Experiment gives Ba2YGaTe5 (Cmc21) a volume of 34.73 Å³/atom (153 K, diffraction). r²SCANh predicts that Ba₂YGaTe₅ in Cmc2₁, No. 36 has a volume of 36.2 A^3/atom.
In experiments on Cu2MgSiS4 (Pmn21), the band gap is 3.2 eV (powder, UV/Vis/NIR diffuse reflectance). r²SCANh gives wurtzite-stannite Cu₂MgSiS₄ a calculated Eg^dir of 2.97 eV.